Computed values

NaSbS$_{2}$ [No. 9]; HSE06; calculated band gap: 1.44 eV; vs measured: NaSbS2 (C2/c): optical gap = 1.73 eV (at room temperature, by diffuse reflectance, on a powder)
V$_{4}$MgO$_{5}$ [No. 12]; r2SCAN; calculated band gap: 1.60 eV
CuCsI$_{3}$ [No. 139]; HSE06; calculated band gap: 0.68 eV
AlBiBr$_{4}$ [No. 144]; HSE06; calculated band gap: 1.95 eV
Th$_{2}$SrRa$_{3}$O$_{8}$ [No. 8]; HSE06; calculated band gap: 4.18 eV
TiPbGeO$_{5}$ [No. 69], start: r²SCAN; GW (G0W0@r2SCAN); calculated band gap: 4.77 eV
LiRbTeO$_{4}$ [No. 11]; r2SCAN+rVV10; calculated band gap: 2.61 eV
CrBrF2 [I41/amd]; r2SCAN+U; calculated band gap: 2.23 eV
CuY$_{2}$NaS$_{4}$ [No. 63]; HSE06; calculated band gap: 1.90 eV
AlScN$_{2}$ [No. 156]; HSE06; calculated band gap: 4.08 eV
Cs$_{2}$C$_{7}$N$_{10}$ [No. 1]; HSE06; calculated band gap: 3.34 eV
Be$_{2}$AgBSe$_{4}$ [No. 121]; HSEsol; calculated band gap: 2.86 eV
AgBeP [F-43m]; r2SCAN+rVV10; calculated band gap: 0.00 eV
Na2ThS3 [R-3]; HSEsol; calculated band gap: 3.85 eV
KNa3FeO3 [Cmc21]; r2SCAN; calculated band gap: 1.15 eV
β-SnNa; HSE06; calculated band gap: 0.72 eV
KCrN2H2 [R-3m]; HSE06; calculated band gap: 2.15 eV
OsLi$_{3}$O$_{4}$ [No. 139]; r2SCAN; calculated band gap: 0.06 eV
FeLiSe$_{2}$ [No. 160]; HSE06; calculated band gap: 1.50 eV
Li4SiO4 [P-43m]; HSE06; calculated band gap: 7.43 eV
SnCdTl$_{2}$Te$_{4}$ [No. 121]; HSE06; calculated band gap: 0.76 eV
Sn$_{2}$MgF$_{6}$ [No. 14]; r2SCAN; calculated band gap: 4.54 eV
R-Nb$_{2}$O$_{5}$ [No. 12]; HSE06; calculated band gap: 3.86 eV; vs measured: Nb2O5 (U3O8 type): band gap = 3.3 eV
Zn$_{3}$CdS$_{4}$ [No. 215]; r2SCAN; calculated band gap: 2.30 eV; vs measured: Cd0.25Zn0.75S (alloy, P63mc): band gap = 3.2 eV (film, optical absorption)